{"compound": "Sc₅N₄S", "space_group": "R3̄m", "method": "phonons alone in PBEsol, at 300 K", "mean free path of electrons at 300 K [nm]": 10.0}
{"compound": "Mg-Hf-Ir compound MgHfIr₂", "space_group": "Fm3̄m", "method": "r²SCAN", "magnetic moment [μB per atom]": 0.00}
{"compound": "MgBC", "space_group": "P6̄m2", "method": "r²SCAN", "formation energy [eV per atom]": -0.01}
{"compound": "Ti₂B₂N", "space_group": "R3̄m", "method": "r²SCAN", "density [g/cm³]": 4.88, "energy above competing phases [meV/atom]": 72, "cohesive energy [eV/atom]": 6.68, "states at Fermi level [per eV per atom]": 0.34}
{"compound": "Cs₂TiS₃ (cesium titanium sulfide)", "space_group": "I4mm", "method": "r²SCAN", "density [g/cm³]": 3.35, "cohesive energy [eV/atom]": 3.92}
{"compound": "RbTaO₃ (rubidium tantalum oxide)", "space_group": "R3̄", "observed": "RbTaO3 (Pm-3m): static permittivity = 1500 (300 K, LCR meter)", "method": "r²SCAN", "static dielectric constant": 9.3}
{"compound": "Tl₂Pd₃Se₄ (thallium palladium selenide)", "space_group": "Fmmm", "method": "HSE", "calculated least direct gap [eV]": 0.71}
{"compound": "Sr-Ir-Ga compound Sr₃Ir₄Ga₄", "space_group": "I4̄3m", "method": "GGA-PBEsol", "calculated band gap [eV]": 0.00}